Simulation summary

BaSrPCl (P4/mmm, #123) by DFT (PBEsol) -> bulk modulus 40 GPa
TaWMo3N5 (P3m1, #156) by PET-OMAD-S (machine-learned potential) -> bulk modulus 333 GPa
AlIn3N4 (Pm-3m, #221), cell parameters taken from ScIn3N4 by PET-OMAD-S (machine-learned potential) -> bulk modulus 155 GPa
Ru4BiP (P4mm, #99) by PET-OMat-S (machine-learned potential) -> bulk modulus 147 GPa
YGa3 (Pm-3m, #221) by DFT (PBE) -> bulk modulus 66 GPa
ferrite (iron) by r2SCAN meta-GGA -> bulk modulus 184 GPa [measured: bulk modulus 168 GPa (293 K)]
Ag2LaPS4 (C2/m, #12) by PET-OMAD-S (machine-learned potential) -> bulk modulus 68 GPa
Hf2Zr2CN3 (R-3m, #166) by PET-OMat-S (machine-learned potential) -> bulk modulus 232 GPa
Al2NP (R3m, #160) by DFT-LDA -> bulk modulus 115 GPa
ScN (Fm-3m), on the lattice of InN by DFT-LDA -> bulk modulus 123 GPa [measured: ScN (Fm-3m): bulk modulus 221 GPa (powder, synchrotron XRD in a diamond anvil cell to 53.9 GPa)]
VMn2Tl (Fm-3m, #225) by r2SCAN meta-GGA (remark: doubtful) -> bulk modulus 88 GPa
LaCu (Pm-3m) by DFT (PBEsol) -> bulk modulus 59 GPa
2H-CuGaO2 (P63/mmc) by DFT-LDA -> bulk modulus 173 GPa [measured: CuGaO2 (delafossite, R-3m): bulk modulus 202 GPa (powder)]
Pb2SnSe3 (P-3m1, #164) by SevenNet-0 (machine-learned potential) -> bulk modulus 42 GPa
rock-salt NaCl (Fm-3m) by PBE+D3(BJ) -> bulk modulus 28 GPa [measured: bulk modulus 25.3 GPa]
NbNiSi (P4222, #93) by SevenNet-0 (machine-learned potential) -> bulk modulus 190 GPa
In2GaAlS6 (P-6m2, #187) by SevenNet-0 (machine-learned potential) -> bulk modulus 72 GPa
CoNiCu (I4mm) by PET-OMat-S (machine-learned potential) -> bulk modulus 175 GPa
CaYPS (P4/mmm, #123), cell parameters taken from CaYAsS by DFT (PBEsol) -> bulk modulus 64 GPa
MgSnN2 (P3m1) by PBEsol+D3(BJ) -> bulk modulus 122 GPa
Mg2STe (R3m) by DFT (PBEsol) -> bulk modulus 44 GPa
Cu2AuIn2 (P3m1, #156) by PET-OMat-S (machine-learned potential) -> bulk modulus 82 GPa
In2Ga5As7 (R3m, #160) by GFN1-xTB (tight binding) -> bulk modulus 58 GPa
TiSiC2 (P3m1) by MACE-MPA-0 (machine-learned potential) -> bulk modulus 180 GPa
HfTe2 (P-3m1) by DFT-LDA -> bulk modulus 38 GPa
In2GaPAs2 (P3m1, #156) by DFT (PBEsol) -> bulk modulus 62 GPa
Ti5HfCN5 (Cm, #8) by PET-MAD-S 1.6 (machine-learned potential) -> bulk modulus 248 GPa
fcc nickel by revPBE -> bulk modulus 182 GPa [measured: bulk modulus 183 GPa (fcc, polycrystal)]
lead metasilicate (PbSiO3) (Pm-3m, #221) by DFT (PBE) -> bulk modulus 199 GPa [measured: PbSiO3 (P2/c): bulk modulus 52 GPa (synchrotron X-ray diffraction in a diamond anvil cell with helium)]
InGa3Al2P6 (P3m1) by DFT (PBE) -> bulk modulus 75 GPa
cesium hexabromostannate (Cs2SnBr6) (Fm-3m, #225), cell parameters taken from Cs2SnI6 by DFT (PBE) -> bulk modulus 3 GPa
W2MoO9 (P-3m1, #164) by SevenNet-l3i5 (machine-learned potential) -> bulk modulus 213 GPa